Relaxed structures from a DFT study of interstitial As in PbS (Fm-3m)

They can include metastable forms and reference structures, such as a clean host or a free molecule. Learned potentials proposed many of the starting structures, and made any amorphous part.

A periodic cell (AsPb27S27, charge -1), relaxed in r2SCAN+rVV10 with forces of up to 0.11 eV/Å left:
55
Lattice="8.9129 0 -8.9129 0 8.9129 -8.9129 8.9129 8.9129 0" pbc="T T T"
S 11.736 11.755 -14.991
S 15.319 14.848 -15.045
S 8.825 8.917 -14.932
Pb 8.872 11.807 -14.876
Pb 11.898 8.923 -14.836
Pb 14.826 17.676 -14.718
Pb 14.774 12.041 -14.634
As 13.563 14.742 -13.329
S 9.182 5.875 -12.279
S 11.951 8.981 -11.963
S 8.984 11.805 -11.952
Pb 9.047 8.948 -11.916
Pb 12.058 11.996 -11.916
Pb 12.01 17.686 -11.897
Pb 6.012 11.84 -11.809
S 6.08 8.899 -11.729
S 15.004 11.686 -11.72
S 11.763 14.825 -11.517
Pb 6.514 6.072 -11.328
S 8.652 14.842 -9.183
S 8.842 2.947 -8.982
Pb 8.839 5.923 -8.982
S 11.628 5.909 -9.036
S 2.892 8.907 -9.001
S 8.84 8.912 -8.984
Pb 11.861 8.961 -8.955
S 11.806 11.825 -8.978
Pb 17.791 8.909 -8.936
Pb 2.948 11.806 -8.938
Pb 8.878 11.855 -8.928
Pb 5.909 2.919 -8.793
Pb 5.913 8.949 -8.769
S 14.769 8.885 -8.842
S 5.865 11.806 -8.849
Pb 2.827 5.906 -8.725
S 5.564 5.871 -8.635
Pb 11.492 5.989 -6.289
S 8.737 5.916 -6.204
Pb 0.248 5.906 -6.112
S 11.719 8.898 -6.085
Pb 8.852 8.974 -5.963
S 8.858 11.83 -6.012
Pb 3.001 2.918 -5.904
S 5.88 2.852 -5.869
S 5.847 8.994 -5.866
S 3.117 5.857 -5.803
Pb 5.905 5.942 -5.817
S 8.986 8.886 -3.052
Pb 0.11 2.922 -3.004
S 3.037 2.868 -3.029
Pb 3.099 5.933 -3
Pb 8.892 5.909 -3.032
S 6.013 5.811 -2.905
Pb 6.02 8.893 -2.893
Pb 5.883 5.906 -0.042

A periodic cell (AsPb27S27, charge +1), relaxed in r2SCAN+rVV10:
55
Lattice="8.9129 0 -8.9129 0 8.9129 -8.9129 8.9129 8.9129 0" pbc="T T T"
S 11.749 11.717 -14.983
S 8.865 8.868 -14.891
S 14.981 14.957 -14.848
As 13.843 13.968 -12.892
S 9.179 5.803 -12.102
S 5.847 9.132 -11.972
Pb 9.006 8.945 -11.919
S 11.844 8.942 -11.936
Pb 14.882 8.921 -11.854
S 8.934 11.793 -11.945
Pb 11.776 11.762 -11.912
S 14.951 11.985 -11.802
S 11.885 14.965 -11.76
Pb 6.596 6.517 -11.242
S 8.854 2.964 -8.97
S 2.934 8.874 -8.959
S 14.814 8.864 -8.957
S 11.823 11.82 -8.992
S 8.8 14.845 -9.023
Pb 8.947 5.911 -8.88
S 11.754 5.891 -8.914
S 8.882 8.921 -8.943
Pb 11.864 8.904 -8.908
S 5.88 11.804 -8.896
Pb 8.91 11.851 -8.919
Pb 14.825 11.859 -8.871
Pb 11.824 14.804 -8.877
Pb 5.908 8.953 -8.819
S 5.714 5.811 -8.658
S 8.917 5.885 -6.072
Pb 11.705 5.879 -6.125
Pb 5.923 11.762 -6.051
Pb 8.889 2.888 -6.006
S 11.831 8.801 -5.995
Pb 2.918 8.863 -5.996
S 5.887 8.939 -5.975
Pb 8.917 8.899 -5.964
S 8.831 11.812 -6.003
Pb 11.872 11.834 -5.958
Pb 8.951 14.801 -5.998
Pb 5.924 0.026 -5.943
S 5.862 2.991 -5.904
S 3.002 5.835 -5.91
Pb 5.894 5.906 -5.872
Pb 2.968 0.028 -2.99
S 3.017 2.994 -3.046
Pb 5.937 3.025 -2.978
Pb 3.044 5.904 -3.021
Pb 8.896 5.934 -2.99
S 8.866 8.856 -3.013
Pb 8.961 11.855 -3
S 6.039 6.054 -2.875
Pb 2.91 2.889 -0.024
Pb 5.928 5.941 -0.015
Pb 8.889 8.879 -0.026

A periodic cell (AsPb27S27, charge +1, atomic moments summing to 1.3 μB), relaxed in r2SCAN+rVV10 with forces of up to 0.24 eV/Å left:
55
Lattice="8.9129 0 -8.9129 0 8.9129 -8.9129 8.9129 8.9129 0" pbc="T T T"
S 8.966 8.885 -14.859
Pb 5.948 8.899 -14.847
S 14.896 14.798 -14.803
S 11.699 12.072 -14.663
Pb 15.248 12.057 -14.479
S 8.915 5.927 -11.882
Pb 8.912 8.901 -11.879
S 11.886 8.891 -11.938
Pb 5.965 11.862 -11.901
S 8.913 11.886 -11.885
Pb 8.916 14.845 -11.894
S 11.888 14.841 -11.914
Pb 11.876 17.77 -11.896
Pb 5.938 6.002 -11.812
S 5.945 8.885 -11.831
Pb 11.872 11.864 -11.812
S 14.847 11.864 -11.763
Pb 11.51 3.124 -9.302
S 11.83 5.869 -8.957
S 2.855 8.741 -9.03
S 6.068 11.961 -9.036
Pb 11.847 14.86 -8.96
S 8.787 2.952 -8.91
Pb 14.834 5.947 -8.897
S 5.912 5.988 -8.887
Pb 8.842 5.998 -8.911
Pb 5.914 8.857 -8.88
S 8.852 8.884 -8.92
Pb 11.878 8.894 -8.915
S 14.799 8.928 -8.865
S 11.858 11.781 -8.924
Pb 8.931 11.862 -8.933
S 8.876 14.833 -8.914
Pb 8.89 17.77 -8.926
Pb 14.783 11.874 -8.841
As 4.356 11.343 -7.319
S 2.997 6.014 -5.968
Pb 11.896 6.01 -5.958
Pb 2.993 8.832 -5.963
S 11.935 8.968 -5.992
S 9.05 11.863 -5.954
Pb 11.957 11.877 -6.012
S 5.956 2.875 -5.918
Pb 8.843 2.949 -5.929
Pb 5.987 5.948 -5.909
S 8.942 5.923 -5.945
Pb 0.06 5.999 -5.943
Pb 8.928 8.857 -5.931
S 6.059 8.745 -5.836
S 2.98 2.959 -3.108
Pb 2.97 5.998 -3.028
S 8.913 8.914 -2.973
Pb 8.917 11.868 -2.978
S 5.943 5.921 -2.936
Pb 5.957 8.86 -2.95

A periodic cell (AsPb27S27, charge +3), relaxed in r2SCAN+rVV10 with forces of up to 0.14 eV/Å left:
55
Lattice="8.9129 0 -8.9129 0 8.9129 -8.9129 8.9129 8.9129 0" pbc="T T T"
S 15.069 14.534 -15.065
S 8.909 8.891 -14.854
Pb 8.912 11.828 -14.875
Pb 14.901 17.759 -14.896
S 12.182 12.188 -14.609
As 13.419 13.782 -13.411
S 14.605 12.176 -12.184
S 8.89 5.929 -11.872
S 11.863 8.779 -11.878
Pb 8.925 8.934 -11.88
S 5.919 9.034 -11.895
S 8.784 11.853 -11.895
Pb 11.839 17.764 -11.835
S 11.669 14.624 -11.668
Pb 6.228 6.271 -11.591
Pb 11.636 11.68 -11.628
S 5.921 11.851 -9.053
S 8.892 2.95 -8.919
Pb 2.939 5.943 -8.87
S 5.939 5.925 -8.928
Pb 8.91 5.935 -8.914
S 11.861 5.932 -8.891
S 2.966 8.903 -8.911
Pb 5.936 8.932 -8.907
S 8.898 8.903 -8.915
Pb 11.886 8.939 -8.916
S 14.838 8.895 -8.924
Pb 14.888 11.834 -8.9
Pb 8.925 11.889 -8.903
S 8.894 14.834 -8.901
Pb 8.915 17.804 -8.906
S 11.874 11.854 -8.785
Pb 11.594 6.265 -6.221
Pb 6.225 11.608 -6.209
S 6.077 2.809 -6.079
S 8.925 5.923 -5.951
S 5.944 8.733 -5.954
Pb 2.979 2.974 -5.928
Pb 0.07 5.934 -5.945
Pb 5.935 5.918 -5.929
S 3.026 6.066 -5.872
Pb 2.986 8.887 -5.928
Pb 8.916 8.937 -5.927
S 11.885 9.038 -5.941
S 9.055 11.851 -5.945
Pb 5.939 2.98 -2.971
Pb 2.971 5.936 -2.969
S 5.868 6.067 -3.026
Pb 5.936 8.889 -2.978
S 8.895 8.905 -2.979
S 2.849 2.84 -2.851
Pb 0.028 2.934 -2.938
Pb 8.874 5.947 -2.932
Pb 5.951 5.937 -0.064
Pb 2.949 2.932 -0.019

A periodic cell (AsPb27S27, atomic moments summing to 0.6 μB), relaxed in r2SCAN+rVV10 with forces of up to 0.16 eV/Å left:
55
Lattice="8.9129 0 -8.9129 0 8.9129 -8.9129 8.9129 8.9129 0" pbc="T T T"
S 11.75 11.721 -14.987
S 15.111 14.94 -14.991
S 8.865 8.885 -14.908
Pb 8.897 11.808 -14.883
Pb 5.938 8.885 -14.82
Pb 14.823 11.892 -14.76
As 13.502 14.443 -13.184
S 9.189 5.863 -12.141
Pb 3.01 8.9 -11.887
Pb 9.026 8.952 -11.909
S 11.91 9.012 -11.941
S 8.965 11.808 -11.948
Pb 11.982 11.89 -11.921
S 5.981 8.928 -11.843
S 14.978 11.687 -11.77
Pb 5.989 11.866 -11.842
S 11.735 14.963 -11.607
Pb 6.495 6.234 -11.336
S 8.762 14.837 -9.065
S 8.858 2.951 -8.97
Pb 8.874 5.914 -8.958
S 11.703 5.901 -9.009
S 2.919 8.892 -8.96
S 8.865 8.9 -8.962
S 11.825 11.825 -8.975
Pb 11.872 8.94 -8.949
S 14.806 8.881 -8.884
Pb 2.949 11.81 -8.929
S 5.883 11.813 -8.868
Pb 8.904 11.848 -8.927
Pb 14.847 11.836 -8.86
Pb 5.918 8.955 -8.803
Pb 11.806 14.802 -8.792
S 5.677 5.871 -8.654
Pb 11.567 5.981 -6.27
S 8.828 5.895 -6.12
S 11.808 8.827 -6.018
Pb 2.956 8.901 -5.96
Pb 8.877 8.937 -5.957
S 8.846 11.819 -6.005
Pb 9.02 14.802 -6.018
S 5.876 2.968 -5.891
S 3.033 5.83 -5.879
S 5.885 9.005 -5.917
Pb 11.902 11.842 -5.926
Pb 5.9 5.92 -5.837
S 3.029 2.979 -3.033
Pb 3.081 5.921 -3.015
Pb 8.876 5.896 -2.998
S 8.944 8.874 -3.02
Pb 8.97 11.835 -2.982
S 6.018 5.831 -2.901
Pb 6.003 8.898 -2.915
Pb 5.92 5.898 -0.03
Pb 8.896 8.883 -0.022

A periodic cell (AsPb27S27, charge +2, atomic moments summing to 0.7 μB), relaxed in r2SCAN+rVV10 with forces of up to 0.40 eV/Å left:
55
Lattice="8.9129 0 -8.9129 0 8.9129 -8.9129 8.9129 8.9129 0" pbc="T T T"
S 11.774 11.738 -14.959
S 8.859 8.871 -14.895
Pb 8.9 11.813 -14.906
S 14.934 14.919 -14.868
As 13.804 13.927 -12.933
S 9.09 5.889 -12.023
S 11.871 8.901 -11.931
S 5.896 9.032 -11.925
Pb 9.02 8.975 -11.911
Pb 11.748 11.725 -11.871
S 8.904 11.84 -11.933
S 14.892 11.932 -11.854
S 11.871 14.925 -11.805
Pb 6.505 6.433 -11.33
S 8.861 2.949 -8.965
S 2.931 8.873 -8.966
S 8.857 8.876 -8.969
S 11.835 11.83 -8.989
S 8.836 14.836 -8.986
Pb 5.926 2.947 -8.867
Pb 8.977 5.91 -8.856
S 11.801 5.907 -8.93
Pb 11.874 8.919 -8.896
S 14.81 8.884 -8.946
Pb 2.925 11.816 -8.924
S 5.894 11.848 -8.927
Pb 8.92 11.859 -8.906
Pb 11.833 14.817 -8.882
Pb 8.91 17.808 -8.916
Pb 5.917 8.983 -8.808
S 5.802 5.896 -8.738
Pb 11.69 5.93 -6.137
Pb 5.957 11.727 -6.08
S 8.897 5.903 -6.026
S 11.832 8.81 -5.992
Pb 2.922 8.872 -5.993
S 5.894 8.899 -5.954
Pb 8.93 8.917 -5.954
S 8.838 11.827 -5.991
Pb 11.875 11.845 -5.954
Pb 8.945 14.818 -5.988
Pb 5.937 0.026 -5.947
S 5.867 2.966 -5.926
S 2.977 5.848 -5.938
Pb 5.905 5.915 -5.88
Pb 2.965 0.026 -2.977
Pb 0.047 2.949 -2.988
S 2.99 2.968 -3.046
Pb 5.946 3.016 -2.969
Pb 3.029 5.914 -3.008
Pb 8.902 5.944 -2.973
S 8.881 8.884 -3.016
S 5.993 6.004 -2.919
Pb 5.974 8.914 -2.938
Pb 5.941 5.946 -0.01

A periodic cell (AsPb27S27, charge +3), relaxed in r2SCAN+rVV10 with forces of up to 0.10 eV/Å left:
55
Lattice="8.9129 0 -8.9129 0 8.9129 -8.9129 8.9129 8.9129 0" pbc="T T T"
S 8.911 8.895 -14.854
S 14.851 14.745 -14.858
Pb 11.913 8.966 -14.843
Pb 8.915 11.93 -14.797
Pb 11.841 14.896 -14.767
Pb 17.801 14.855 -14.847
Pb 6.22 8.605 -14.663
S 11.726 12.093 -14.662
Pb 5.991 5.889 -11.855
S 8.965 5.89 -11.884
S 5.997 8.861 -11.924
Pb 8.946 8.874 -11.889
S 11.939 8.886 -11.861
S 8.966 11.855 -11.877
Pb 11.874 11.922 -11.856
S 14.905 11.859 -11.939
Pb 8.947 14.833 -11.864
Pb 11.936 5.939 -11.816
Pb 5.976 11.847 -11.808
Pb 17.819 11.837 -11.835
S 11.924 14.848 -11.848
Pb 3.022 8.905 -11.737
Pb 11.703 8.593 -9.178
Pb 6.197 3.018 -9.114
S 15.1 8.787 -9.106
Pb 6.037 14.851 -8.966
Pb 8.944 17.74 -8.967
S 8.996 2.945 -8.898
S 11.934 5.846 -8.884
S 6.006 5.852 -8.923
Pb 8.933 5.883 -8.906
Pb 5.982 8.833 -8.909
S 8.987 8.853 -8.915
Pb 3.002 11.849 -8.869
S 6.005 11.81 -8.95
Pb 8.873 11.836 -8.903
S 8.985 14.781 -8.893
Pb 3.028 5.969 -8.849
S 3.118 8.826 -8.85
S 11.945 11.77 -8.486
As 13.173 10.239 -7.258
S 5.543 2.811 -6.001
S 5.904 8.806 -6.029
S 8.914 5.939 -5.937
Pb 5.934 5.951 -5.936
S 2.978 6.202 -5.916
Pb 8.793 8.899 -5.95
Pb 5.937 11.856 -5.925
S 8.721 11.879 -5.932
S 11.697 9.397 -5.738
Pb 2.62 3.39 -5.551
S 5.97 5.878 -2.996
Pb 6.039 8.831 -2.954
S 8.994 8.884 -2.997
S 3.023 2.954 -2.741

A periodic cell (AsPb27S27, charge +3), relaxed in r2SCAN+rVV10 with forces of up to 0.32 eV/Å left:
55
Lattice="8.9129 0 -8.9129 0 8.9129 -8.9129 8.9129 8.9129 0" pbc="T T T"
Pb 11.939 11.914 -17.79
Pb 14.83 14.806 -17.787
S 8.782 9.038 -15.111
S 11.859 11.905 -14.827
Pb 14.812 11.937 -14.812
Pb 17.782 14.809 -14.831
Pb 11.901 14.855 -14.794
S 14.831 14.873 -14.838
Pb 11.844 5.978 -11.851
Pb 8.982 8.861 -11.857
S 5.921 8.954 -11.853
S 8.87 11.911 -11.868
Pb 11.895 11.944 -11.894
S 14.825 11.905 -11.86
Pb 17.785 11.92 -11.943
S 11.929 14.876 -11.917
Pb 14.794 14.853 -11.9
S 8.926 6.011 -11.828
S 11.822 8.959 -11.821
Pb 9.995 16.613 -10.013
S 9.072 8.704 -9.071
Pb 8.982 5.944 -8.987
Pb 11.856 8.862 -8.983
Pb 5.844 3.085 -8.894
S 5.939 5.989 -8.883
S 11.824 6.007 -8.919
Pb 5.946 8.955 -8.893
Pb 8.895 11.83 -8.895
S 5.89 11.944 -8.895
S 11.868 11.911 -8.868
S 8.823 2.611 -8.825
S 15.128 9.034 -8.786
S 3.182 9.101 -8.787
Pb 3.213 5.757 -8.732
S 8.708 14.545 -8.704
As 8.394 0.472 -8.383
Pb 8.89 8.963 -5.953
Pb 2.964 3.022 -5.885
S 5.928 2.981 -5.931
S 2.959 5.958 -5.943
Pb 5.882 5.956 -5.893
S 8.879 5.996 -5.944
S 5.888 8.926 -5.891
Pb 3.027 8.959 -5.936
S 11.849 8.957 -5.919
S 8.893 11.947 -5.891
Pb 5.814 0.033 -5.816
Pb 8.891 3.084 -5.848
Pb 8.73 5.757 -3.214
S 8.785 9.118 -3.189
Pb 3.152 0.146 -3.149
Pb 5.88 3.017 -2.97
S 5.946 5.956 -2.965
Pb 5.932 8.963 -3.032
S 2.949 3.008 -2.948

A periodic cell (AsPb27S27, charge +2, atomic moments summing to 0.7 μB), relaxed in r2SCAN+rVV10 with forces of up to 0.11 eV/Å left:
55
Lattice="8.9129 0 -8.9129 0 8.9129 -8.9129 8.9129 8.9129 0" pbc="T T T"
Pb 14.776 11.905 -14.907
S 14.755 14.914 -14.935
S 8.826 8.877 -14.765
Pb 11.84 8.982 -14.844
Pb 8.866 11.832 -14.837
S 11.853 11.956 -14.806
Pb 17.723 14.901 -14.807
Pb 14.875 14.906 -11.958
S 6.003 8.898 -11.929
Pb 8.901 8.964 -11.864
Pb 5.929 11.847 -11.901
Pb 11.853 11.899 -11.873
S 14.892 11.898 -11.887
Pb 8.944 3.022 -11.826
Pb 11.841 6.004 -11.841
S 8.93 6.069 -11.84
S 11.951 8.982 -11.836
Pb 14.834 9.1 -11.806
S 8.951 12.021 -11.814
S 11.924 14.912 -11.787
Pb 9.131 14.882 -11.634
S 6.077 6.004 -9.111
Pb 14.842 11.845 -9.017
Pb 11.807 14.909 -8.956
Pb 8.932 0.093 -8.897
Pb 11.861 3.012 -8.907
Pb 8.931 6.001 -8.929
Pb 14.827 5.979 -8.899
S 2.988 8.95 -8.866
Pb 5.924 8.982 -8.928
Pb 11.857 8.97 -8.912
S 14.873 8.97 -8.941
S 5.963 11.948 -8.915
Pb 8.894 11.891 -8.915
S 11.91 11.946 -8.857
S 8.926 3.032 -8.844
S 11.934 5.986 -8.834
S 8.93 8.968 -8.822
S 8.978 14.902 -8.847
Pb 5.318 5.541 -6.535
Pb 14.821 8.917 -5.951
S 5.808 9.051 -6.034
S 5.925 2.965 -5.93
S 8.848 5.8 -5.925
Pb 11.876 5.979 -5.939
S 11.819 8.979 -5.892
Pb 8.974 9.099 -5.928
S 8.886 11.886 -5.879
Pb 11.755 11.852 -5.923
S 2.741 6.015 -5.776
As 7.032 6.847 -4.857
S 5.939 5.833 -3.027
Pb 2.96 0.098 -2.915
S 3.015 3.042 -2.927
S 9.017 9.098 -2.84

A periodic cell (AsPb27S27, charge +2, atomic moments summing to 0.6 μB), relaxed in r2SCAN+rVV10 with forces of up to 0.19 eV/Å left:
55
Lattice="8.9129 0 -8.9129 0 8.9129 -8.9129 8.9129 8.9129 0" pbc="T T T"
Pb 9.277 9.08 -17.442
Pb 11.898 14.844 -14.872
S 14.885 14.861 -14.876
S 8.918 8.937 -14.825
S 11.909 11.872 -14.835
Pb 14.488 9.093 -12.251
Pb 8.933 3.109 -11.899
S 8.938 6.043 -11.861
Pb 3.156 8.891 -11.886
Pb 8.919 8.896 -11.866
S 14.859 11.754 -11.93
S 8.928 11.922 -11.867
Pb 11.865 11.968 -11.89
Pb 8.909 14.714 -11.902
Pb 14.876 14.833 -11.904
S 11.903 14.884 -11.861
S 6.081 8.772 -11.823
S 11.888 8.95 -11.844
S 8.87 8.792 -9.023
Pb 6.001 8.878 -8.956
Pb 5.97 14.82 -8.959
S 8.986 2.855 -8.884
S 6.014 5.948 -8.944
Pb 8.917 5.932 -8.94
S 11.948 5.933 -8.89
S 3.023 8.913 -8.907
Pb 11.923 8.899 -8.866
S 5.996 11.889 -8.943
Pb 8.957 11.885 -8.886
S 11.942 11.873 -8.902
Pb 14.867 11.852 -8.915
Pb 3.05 11.957 -8.91
Pb 11.913 14.785 -8.904
S 14.74 8.937 -8.783
S 9.015 14.684 -8.843
Pb 8.931 8.889 -6.106
S 5.974 2.974 -5.971
Pb 5.931 5.879 -5.981
Pb 2.991 8.904 -5.954
S 5.976 8.932 -5.99
Pb 14.822 8.901 -5.965
Pb 5.944 11.964 -6.033
Pb 8.932 14.787 -5.981
Pb 2.979 2.978 -5.95
Pb 8.927 3.051 -5.927
S 2.998 5.954 -5.92
S 8.941 5.961 -5.92
S 11.887 8.922 -5.903
S 8.938 11.888 -5.917
S 9.228 9.197 -3.257
S 2.978 2.985 -2.955
Pb 5.921 2.961 -3.017
S 5.917 5.744 -3.031
Pb 3.01 5.887 -2.989
As 7.745 8.399 -1.794

A periodic cell (AsPb27S27, atomic moments summing to 0.7 μB), relaxed in r2SCAN+rVV10:
55
Lattice="8.9129 0 -8.9129 0 8.9129 -8.9129 8.9129 8.9129 0" pbc="T T T"
Pb 11.898 11.88 -17.799
S 14.736 15.022 -14.964
S 8.851 8.818 -14.766
Pb 11.764 8.803 -14.838
Pb 8.835 11.853 -14.802
Pb 17.684 14.753 -14.77
S 11.712 11.887 -14.706
As 16.325 12.109 -13.446
S 8.839 11.972 -11.95
Pb 14.926 14.75 -12.014
Pb 11.9 5.982 -11.869
S 6.019 8.81 -11.932
Pb 8.925 8.887 -11.865
Pb 11.95 17.726 -11.866
S 11.96 8.899 -11.84
Pb 11.778 11.886 -11.834
S 11.942 14.866 -11.837
S 9.043 6.089 -11.743
S 14.571 11.841 -11.658
S 6.086 11.883 -9.069
Pb 5.941 8.803 -9.018
S 14.887 8.9 -8.962
Pb 8.954 11.887 -9.03
Pb 5.944 2.973 -8.852
S 11.918 5.935 -8.865
S 5.976 5.95 -8.94
Pb 8.916 5.984 -8.886
S 3.002 8.916 -8.867
Pb 11.882 8.889 -8.899
Pb 11.881 14.846 -8.906
S 9.017 2.967 -8.795
S 8.945 8.897 -8.823
S 11.98 11.878 -8.81
S 8.947 14.864 -8.847
Pb 8.913 17.724 -8.838
Pb 5.484 11.606 -6.389
S 9.155 11.833 -6.244
Pb 5.914 5.931 -5.962
S 5.823 8.876 -6.046
Pb 14.8 8.885 -5.984
Pb 3.046 2.975 -5.925
S 5.951 3.059 -5.927
S 2.939 5.953 -5.892
S 8.88 5.966 -5.879
Pb 11.825 5.968 -5.934
S 11.825 8.902 -5.896
Pb 8.854 8.95 -5.913
Pb 5.987 2.944 -3.042
Pb 8.893 5.938 -2.98
S 5.995 5.952 -2.997
Pb 5.959 8.954 -3.015
S 3.068 2.968 -2.864
S 9.045 8.916 -2.826
Pb 0.372 2.787 -2.579
Pb 5.937 5.97 -0.05

A periodic cell (AsPb27S27, atomic moments summing to 0.7 μB), relaxed in r2SCAN+rVV10 with forces of up to 0.15 eV/Å left:
55
Lattice="8.9129 0 -8.9129 0 8.9129 -8.9129 8.9129 8.9129 0" pbc="T T T"
Pb 9.338 9.12 -17.503
S 11.906 11.866 -14.865
Pb 11.913 14.842 -14.867
S 14.884 14.843 -14.856
S 8.891 8.9 -14.806
Pb 8.923 11.948 -14.783
Pb 5.973 8.865 -14.646
Pb 14.583 9.086 -12.286
S 14.79 11.86 -11.997
Pb 5.973 5.915 -11.882
S 8.902 5.887 -11.857
S 11.877 8.899 -11.887
Pb 11.834 11.94 -11.892
S 11.863 14.823 -11.907
S 6.027 8.783 -11.802
Pb 8.901 8.899 -11.845
S 8.898 11.918 -11.849
As 15.954 8.538 -9.973
S 8.862 8.792 -8.958
Pb 6.005 8.917 -8.952
S 6.025 11.966 -8.983
Pb 5.989 2.966 -8.945
S 5.982 5.904 -8.933
Pb 8.93 5.92 -8.916
S 11.903 5.928 -8.94
S 3.142 8.908 -8.936
Pb 11.705 8.861 -8.944
Pb 8.958 11.886 -8.896
S 11.934 11.899 -8.923
Pb 3.069 11.952 -8.932
Pb 11.92 14.796 -8.921
S 9.043 2.967 -8.825
S 9.025 14.676 -8.847
S 14.425 9.122 -8.448
S 5.938 8.915 -6.089
S 5.964 2.99 -5.976
S 2.988 5.929 -5.956
Pb 5.965 5.881 -5.954
Pb 3.007 8.882 -5.966
S 11.879 8.913 -5.96
Pb 11.919 11.867 -5.973
Pb 5.963 11.953 -6.019
S 8.941 5.912 -5.907
Pb 8.971 8.889 -5.918
S 8.941 11.876 -5.898
Pb 8.941 14.796 -5.927
S 5.889 5.76 -3.061
S 9.075 8.892 -3.092
S 2.948 2.964 -2.987
Pb 5.939 2.966 -3.002
Pb 2.982 5.878 -2.988
Pb 11.889 8.887 -3.02
Pb 8.916 11.81 -2.957
Pb 8.881 5.99 -2.909
Pb 6.029 5.972 -0.06

A periodic cell (AsPb27S27, charge -1), relaxed in r2SCAN+rVV10 with forces of up to 0.15 eV/Å left:
55
Lattice="8.9129 0 -8.9129 0 8.9129 -8.9129 8.9129 8.9129 0" pbc="T T T"
Pb 14.803 14.77 -17.761
S 8.974 8.848 -14.867
Pb 11.953 14.775 -14.907
Pb 5.983 8.877 -14.811
S 14.98 14.877 -14.725
S 11.657 11.938 -14.556
Pb 15.317 12.083 -14.399
S 8.896 5.934 -11.893
Pb 8.912 8.894 -11.889
S 11.867 8.861 -11.935
Pb 5.948 11.845 -11.912
S 8.844 11.886 -11.914
Pb 8.905 14.833 -11.895
S 11.859 14.844 -11.941
Pb 5.929 5.992 -11.773
S 5.921 8.855 -11.811
Pb 14.849 8.862 -11.814
Pb 11.84 11.841 -11.776
S 14.746 11.823 -11.663
Pb 11.476 3.126 -9.331
S 11.737 5.957 -9.055
S 2.823 8.766 -9.063
S 6.174 11.914 -9.085
S 8.719 2.927 -8.961
S 11.829 11.782 -8.956
Pb 8.817 5.989 -8.912
S 8.838 8.859 -8.922
Pb 11.864 8.878 -8.926
Pb 8.981 11.844 -8.945
S 8.84 14.835 -8.926
Pb 11.849 14.881 -8.942
Pb 5.826 2.976 -8.777
S 5.857 6.055 -8.842
S 14.776 8.859 -8.84
Pb 5.845 9.031 -8.777
As 4.427 11.617 -7.342
Pb 3.114 2.99 -6.066
Pb 3.125 9.055 -6.055
S 8.964 5.912 -5.951
Pb 0.111 5.993 -5.951
S 3.038 6.075 -6.021
S 11.953 8.85 -6.008
S 9.168 11.811 -6.016
Pb 8.853 2.929 -5.934
Pb 5.989 5.956 -5.893
Pb 8.991 8.86 -5.945
S 6.039 2.853 -5.84
S 6.097 8.745 -5.795
S 2.894 2.927 -3.197
Pb 2.968 6.001 -3.068
S 8.896 8.899 -2.981
Pb 11.88 8.858 -3.03
Pb 8.894 11.851 -3.018
S 5.922 5.912 -2.909
Pb 8.861 8.862 -0.003

A periodic cell (AsPb27S27, charge -1), relaxed in r2SCAN+rVV10 with forces of up to 0.10 eV/Å left:
55
Lattice="8.9129 0 -8.9129 0 8.9129 -8.9129 8.9129 8.9129 0" pbc="T T T"
Pb 6.007 8.932 -14.804
Pb 8.937 11.794 -14.83
S 11.973 11.958 -14.819
S 14.852 14.867 -14.777
S 8.978 8.828 -14.72
S 9.013 5.819 -12.023
Pb 11.923 11.896 -11.966
Pb 14.78 14.867 -11.997
Pb 11.872 5.968 -11.852
S 6.061 8.901 -11.887
S 12.056 8.99 -11.886
Pb 5.979 11.885 -11.914
S 14.971 11.879 -11.852
Pb 8.9 14.776 -11.932
S 11.979 14.887 -11.917
Pb 9.01 8.802 -11.765
S 9.045 11.795 -11.809
Pb 8.385 5.434 -9.335
Pb 11.828 14.854 -8.966
Pb 5.979 3.003 -8.936
S 12.115 5.699 -8.907
S 2.835 8.784 -8.851
Pb 5.661 9.033 -8.941
Pb 12.314 9.058 -8.948
S 8.351 9.208 -8.884
S 15.125 9.164 -8.885
Pb 3.029 11.804 -8.931
S 12.074 11.847 -8.881
Pb 8.972 11.972 -8.931
S 6.155 12.122 -8.868
S 8.948 14.823 -8.854
Pb 8.975 17.739 -8.937
S 9.197 2.735 -8.775
S 5.739 6.262 -8.789
As 10.002 7.567 -8.769
Pb 11.745 5.988 -6.104
Pb 8.973 8.744 -6.091
Pb 5.958 11.898 -5.987
Pb 8.876 14.811 -5.982
Pb 2.986 2.988 -5.929
S 6.022 2.983 -5.897
S 3.001 5.988 -5.881
Pb 5.896 5.978 -5.943
Pb 2.958 8.889 -5.936
S 5.987 8.943 -5.894
S 9.01 11.793 -5.881
S 8.872 5.767 -5.795
S 12.013 9.025 -5.849
Pb 8.954 11.754 -3.091
S 9.04 8.838 -3.03
Pb 6.025 8.927 -3.044
Pb 11.914 8.909 -3.024
S 3.09 3.008 -2.95
S 6.024 5.933 -2.919
Pb 6.014 5.994 -0.037
